DFT results

GGA-PBEsol run on Cu2SnCl6, neutral Sn vacancy in a sheet, supercell of 36 atoms finished: net spin moment of the cell = 4 μB, largest spin moment on one atom = 0.374 μB
vdW-DF3-opt1 run on Cu3In2 (0001) [P-3m1, #164], 5.4-Å-thick slab (remark: doubtful) finished: density of states within about 0.2 eV of the Fermi level = 0.428 states/eV per atom
MACE-MPA-0 (machine-learned potential) run on pyrite-type SiN2, substitutional Cu impurity at the Si site, 1 of 8 replaced finished: substitution energy = 3.2 eV
r²SCAN run on La2Fe2Al2C (010) [C2/m, #12], 6.3-Å-thick slab finished: surface energy = 1.7 J/m2
vdW-DF2 run on KBaBi (10-10) [P63/mmc, #194], 10.5-Å-thick slab (remark: doubtful: it includes the strain energy of another functional's geometry) finished: surface energy = 0.7 J/m2
GGA-PBEsol run on TaNi6Cu5 [P2/m] finished: density of states within about 0.4 eV of the Fermi level = 0.664 states/eV per atom
HSE run on X1-Lu2SiO5, substitutional Mn impurity at the Si site, 1 of 4 replaced finished: computed widest gap near the Fermi level = 2.848 eV, computed gap between filled and empty levels = 2.848 eV, net spin moment of the cell = 3 μB, largest spin moment on one atom = 2.482 μB; vs expt.: undoped Lu2SiO5 (C2/c): optical gap 6.6 eV (8 K)
SevenNet-l3i5 (machine-learned potential) run on Li2NiIn [F-43m], Ag substituting for Li (next to 4 Li and 4 Ni), 1 in 16 finished: substitution energy = 0.1 eV
r²SCAN run on Pt5InBi [P4/mmm, #123], substitutional Sb impurity at the Bi site, 1 of 4 replaced finished: lattice constant a = 4.027 Å, lattice constant c = 7.769 Å, mean distance from the doped site to its 8 nearest neighbours = 2.730 Å, change in volume per atom = -0.974 %
BLYP run on Mg8In [I4/mmm, #139], neutral B at an interstitial site, supercell of 27 atoms, under magnesium-rich conditions (remark: doubtful: it includes the strain energy of another functional's geometry) finished: formation energy = 0.7 eV
HSE run on TiGeO4 [I41md, #109], neutral Ti vacancy, supercell of 48 atoms finished: computed widest gap near the Fermi level = 1.364 eV, computed gap between filled and empty levels = 0.060 eV, largest spin moment on one atom = 0.821 μB
GGA-PBEsol run on SrH12O6Cl2 [P321], Se substituting for Cl, 1 in 4 finished: net spin moment of the cell = 1 μB, largest spin moment on one atom = 0.470 μB